Computed values

At the vdW-DF level, HfZnBi (I4/mmm) (+1.5% shear strain between [110] and [001]) shows a DOS near E_F (about ±0.2 eV) of 0.454 states/eV per atom.
At the DFT-r2SCAN level, Al2In4P5As (P3m1, No. 156) ((0001)-plane biaxial strain: -0.8%) shows an average electron effective mass of 0.12 m_e.
At the PET-OMat-S (machine-learned potential) level, Cr2InC (P63/mmc) shows an average volume per atom of 13 Å^3/atom.
According to DFT-r2SCAN, NaCl-type cadmium(II) telluride ((111)-plane biaxial strain: +1.5%) has a DOS near E_F (about ±0.2 eV) of 0.407 states/eV per atom, a ⟨v_F⟩ of 4.963 10⁵ m/s, an E_strain of 2.553 meV/atom and a mean biaxial stress (tension positive) of 1.153 GPa.
According to PBEsol+DMFT, bcc elemental iron has a maximum long-time d-shell magnetic moment in the paramagnetic phase of 1.633 μ_B and a max. instantaneous d moment of 2.272 μ_B.
According to DFT-r2SCAN, In4NPSb2 (R3m, No. 160) (under biaxial strain of +3% in the (0001) plane, other dimensions fixed) has a DOS near E_F (about ±0.2 eV) of 0.122 states/eV per atom, an E_strain of 16.56 meV/atom and a mean biaxial stress (tension positive) of 3.147 GPa.
According to DFT-r2SCAN, calcium pyrotantalate (C2/m, No. 12) has an average volume per atom of 16 Å^3/atom. When Ca2Ta2O7 (Fd-3m) is measured, the volume is 12.67 Å³/atom (diffraction).
At the SG4 level, LaO3 (Cmcm, No. 63) shows a DOS near E_F (about ±0.2 eV) of 0.213 states/eV per atom.
At the DFT (LDA) level, AgNbHf (I4mm, No. 107) shows an average volume per atom of 18 Å^3/atom.
At the DFT-PBEsol level, CdPb3S4 (Pmm2, No. 25) shows an average volume per atom of 25 Å^3/atom.
According to DFT-r2SCAN, nickel(II) molybdate (Cmcm, No. 63) (↑↑↓↓ spin order) has a largest atomic spin magnetic moment of 1.639 μ_B and an energy measured from the state obtained with initially parallel spins of -6.459 meV per Ni atom. In experiments on NiMoO4 (C2/m), the ordered moment is 1.62 μB (for Ni, 1.5 K, neutron powder diffraction).
At the PET-OMat-S (machine-learned potential) level, Ba2BiI (P4/mmm) shows an average volume per atom of 46 Å^3/atom.